Computed values

Q: What does r²SCAN give for SnCdCu2Se4 (Pmm2)?
A: The density of states within about 0.2 eV of the Fermi level is 0.066 states/eV per atom.

Task: estimate the PET-OMat-S (machine-learned potential) result for Ca2KCsAs2 (P4mm).
Answer: bulk modulus 20 GPa

Task: estimate the HSE06 result for SnFe2Mn (P4/mmm).
Answer: largest spin moment on one atom 4.087 μB

Q: What does OFR2 give for BiTh (R-3m) (uniaxial strain ε = -2% along [0001])?
A: The density of states within about 0.2 eV of the Fermi level is 1.222 states/eV per atom and the mean Fermi velocity is 4.696 10⁵ m/s.

Q: What does SOGGA11 give for paramontroseite VO2 ((010)-plane biaxial strain: -2.4%)?
A: The net magnetic moment is 0.33 μB/atom.

Task: estimate the CHGNet 0.3.0 (machine-learned potential) result for AlRh2Nd2 (Immm) (5 GPa).
Answer: volume 20.5 Å³/atom

Experiment gives unstrained TaN (ε, hexagonal, P-62m) a band gap of 0 eV (a metal, no gap).
Q: What does LDA give for TaN (P-62m) (+3% uniaxial strain along [1-100])?
A: The theoretical band gap is 0.00 eV.

Task: estimate the WC result for BiAuSr (P-6m2).
Answer: formation energy -0.72 eV/atom

Q: What does r²SCAN give for InAuO2 (R-3m)?
A: The lowest optical phonon at the zone centre (negative if imaginary) is 96.54 cm⁻¹.

Q: What does r2SCAN-L give for BaAg2SnSSe3 (Cm)?
A: The formation energy is -0.84 eV/atom.

Q: What does HSE06 give for Ga2In4N3As3 (P-4m2)?
A: The density of states within about 0.4 eV of the Fermi level is 0.098 states/eV per atom.

Task: estimate the PET-OMAD-S (machine-learned potential) result for HgAg2SiSe4 (Pmn21).
Answer: formation energy -0.24 eV/atom

Q: What does LDA give for Bi3CuAuCo (P-3m1) (1.5 GPa)?
A: The density of states within about 0.4 eV of the Fermi level is 0.700 states/eV per atom.

Task: estimate the PBEsol result for HfTiAl (P63/mmc).
Answer: density of states within about 0.2 eV of the Fermi level 1.110 states/eV per atom, shear modulus (Hill average) 57.15 GPa, Young's modulus (Hill average) 147.9 GPa, elastic constant C11 200.5 GPa, elastic constant C12 117.5 GPa and elastic constant C13 48.87 GPa

Task: estimate the MACE-MPA-0 (machine-learned potential) result for Co2PtGe4 (R-3m).
Answer: lowest optical phonon at the zone centre (negative if imaginary) 77.93 cm⁻¹

Task: estimate the r²SCAN result for Cd3SnSSe3 (I4mm) (fixed SnGe3SSe3 cell).
Answer: mean distance to the nearest neighbour 2.830 Å and mean distance from the Cd site to its 6 nearest neighbours 2.860 Å

Q: What does PET-MAD-S 1.6 (machine-learned potential) give for Hg4ZnMg2Te7 (R3m)?
A: The formation energy is -0.50 eV/atom.

Task: estimate the PET-OMat-S (machine-learned potential) result for Mn2LaGe2N (Cmmm).
Answer: formation energy -0.54 eV/atom

Q: What does vdW-DF-C09 give for Al6WMo (C2/m)?
A: The net magnetic moment is 0.02 μB/atom.

Task: estimate the PBEsol result for SrKAs (P4/nmm).
Answer: lowest optical phonon at the zone centre (negative if imaginary) 21.17 cm⁻¹, onset of strong absorption (10 per μm) 1.896 eV, reflectance at 589 nm 30.07 %, refractive index at 589 nm 3.285, extinction coefficient at 589 nm 0.654 and refractive index at 193 nm 0.900

Q: What does r²SCAN give for scheelite-type ZnSrF4 (+1.5% (100) biaxial strain, out-of-plane dimension fixed)?
A: The median energy of the optical transitions is 14.09 eV, the energy relative to the unstrained cell is 1.929 meV/atom and the mean in-plane stress, positive in tension is 2.058 GPa.

Task: estimate the BEEF-vdW result for Fe7Sn (I4/mmm).
Answer: density of states within about 0.2 eV of the Fermi level 0.721 states/eV per atom, spin polarisation near the Fermi level -42.14 % and largest spin moment on one atom 2.531 μB

In experiments on NbGdO4 (C2/c), the optical gap is 4.93 eV (from a fit that allows for excitons, at an unstated temperature, by diffuse reflectance, on a powder).
Q: What does HSE06 give for M-NbGdO4 ((001)-plane biaxial strain: +3%)?
A: The theoretical band gap is 5.37 eV.

Q: What does PBE0 give for normal spinel Mg2TiO4 (Fd-3m)?
A: The theoretical smallest direct gap is 7.072 eV.